DFT results

Ba$_7$ZrB$_6$O$_{18}$ [R$\bar{3}$], at 300 K by r2SCAN => κ$_L$,a 0.95 W/m·K, lattice thermal conductivity along the b axis 0.95 W/m·K, κ$_L$ along c 1.1 W/m·K
β-GaS [P63/mmc], at 300 K by r2SCAN+rVV10 => κ$_L$,a 39 W/m·K, lattice thermal conductivity along the b axis 39 W/m·K, κ$_L$ along c 2.2 W/m·K [experiment: thermal conductivity = 10 W/(m K) (single crystal, in the basal plane, 295 K, steady-state heat flow)]